Calculated properties

| crystal | space group | case | measured | theory | result |
|---|---|---|---|---|---|
| Co2Cu | P2/m | - | - | DFT-PBEsol | lattice parameter a 4.324 Å; b-axis length 2.454 Å; lattice parameter c 6.062 Å; crystal density 9.367 g/cm³; avg. NN distance rNN 2.441 Å; lattice parameter β (conventional cell) 91.39 degrees |
| TaRe | Cmmm | Sc substituting for Ta, 1 in 16 | - | DFT (LDA) | lattice parameter a 3.146 Å; b-axis length 4.512 Å; lattice parameter c 4.402 Å; ⟨dNN⟩ (dopant site, 8-fold coordination) 2.746 Å; atomic volume change ΔΩ/Ω0 0.056 % |
| rock-salt silver chloride | - | sulfur-on-chlorine substitution (S_{Cl}), 25% S | - | DFT-PBE | lattice parameter a 5.500 Å; ⟨dNN⟩ (dopant site, 6-fold coordination) 2.750 Å; atomic volume change ΔΩ/Ω0 -5.524 % |
| monoclinic SnSSe | Cm, #8 | - | - | r2SCAN+D3(BJ) | lattice parameter a 13.80 Å; b-axis length 3.745 Å; lattice parameter c 8.954 Å; crystal density 5.141 g/cm³; avg. NN distance rNN 2.614 Å; lattice parameter β (conventional cell) 105.7 degrees |
| trigonal Pt3SSe2Te3 | P3m1, #156 | - | - | PBE+D3(BJ) | lattice parameter a 3.897 Å; lattice parameter c 14.67 Å; crystal density 9.965 g/cm³; avg. NN distance rNN 2.587 Å; average interlayer spacing 14.67 Å |
| paramelaconite (Cu4O3) | - | - | a = 5.837, c = 9.932 Å (diffraction) | DFT-PBE | lattice parameter a 5.942 Å; lattice parameter c 9.855 Å |
| orthorhombic ordered Sn0.5Ge0.5N | Ima2, #46 | - | - | DFT (r2SCAN) | lattice parameter a 5.663 Å; b-axis length 7.735 Å; lattice parameter c 5.092 Å |
| monoclinic cadmium tetraphosphide (CdP4) | P21/c, #14 | - | a = 5.27, b = 5.19, c = 7.66 Å (X-ray diffraction, on the paper's own axes), density 3.9 g/cm³ (monoclinic) | DFT-PBEsol | lattice parameter a 5.223 Å; b-axis length 5.120 Å; lattice parameter c 7.601 Å; crystal density 3.911 g/cm³; avg. NN distance rNN 2.273 Å; lattice parameter β (conventional cell) 99.17 degrees |
| tetragonal CaPbTi2O6 | P4mm, #99 | indium-on-lead substitution (In_{Pb}), 1 in 4 | - | DFT-PBE | lattice parameter a 3.793 Å; lattice parameter c 9.279 Å; ⟨dNN⟩ (dopant site, 8-fold coordination) 2.606 Å; atomic volume change ΔΩ/Ω0 -0.148 % |
| orthorhombic ordered In0.5Ga0.5P | Pmn21, #31 | silicon-on-gallium substitution (Si_{Ga}), under -2.25% of biaxial strain in the (001) plane, 1 in 8 | - | DFT-PBE | lattice parameter a 3.953 Å; b-axis length 7.944 Å; lattice parameter c 5.847 Å; ⟨dNN⟩ (dopant site, 4-fold coordination) 2.302 Å; atomic volume change ΔΩ/Ω0 -0.013 % |
| orthorhombic vanadyl arsenate (VAsO5) | Pmn21, #31 | - | - | PBE+D3(BJ) | lattice parameter a 3.596 Å; b-axis length 4.674 Å; lattice parameter c 10.94 Å; crystal density 3.716 g/cm³; avg. NN distance rNN 1.715 Å; average interlayer spacing 4.674 Å |
| trigonal ordered HfSSe0.5Te0.5 | P3m1, #156 | - | - | r2SCAN+D3(BJ) | lattice parameter a 3.737 Å; lattice parameter c 12.44 Å |